First-principles data

Bi3SbTe6, 2D sheet; r2SCAN+rVV10 (remark: doubtful); ionization energy: 5.4 eV
PtSSe (C2/m), sheet, 3 layers; LDA; ionization energy: 5.4 eV
SrZrO3 (Pnma), (001) surface, 8.6 Å film; HSE06@PBE; ionization energy: 7.0 eV
Bi3S6Sb5Se6, 2D sheet; HSE06 (remark: doubtful); ionization energy: 5.7 eV
KCaCO3F (P-6m2), (11-20) surface, 10.3 Å film; PBE; ionization energy: 5.7 eV
CdP2Si, (11-20)-oriented slab, ~8 Å thick, indexed on the ordered crystal's axes, outermost P replaced by As; PBEsol; ionization energy: 5.0 eV
Ge2SbV (R3m), (11-20) slab, 3.6 Å slab; PBEsol; ionization energy: 4.8 eV
CdTe2Zn (I-42d), (110) slab, 8.9 Å slab; HSE06@PBE; ionization energy: 5.7 eV
AsIn2P (P3m1), (11-20) slab, 8.4 Å slab; r2SCAN+rVV10; ionization energy: 5.5 eV
S2Si (P4_2/nmc), 2D sheet, 3-layer stack; LDA; ionization energy: 5.7 eV
zinc blende SZn (F-43m), (110) slab, 3.9 Å slab; r2SCAN; ionization energy: 6.3 eV; vs lab value: ionisation energy = 7.5 eV ((110) face, photoemission)
AsGa, (110)-oriented slab, film thickness ~8 Å; PBEsol; ionization energy: 5.0 eV